First-principles data

Ga₂S₃ in No. 164 by r2SCAN+rVV10 -> calculated VBM–CBM gap 2.00 eV; vs experiment: Ga2S3 (monoclinic, Cc): band gap 3.05 eV (single crystal, 300 K, thermoreflectance)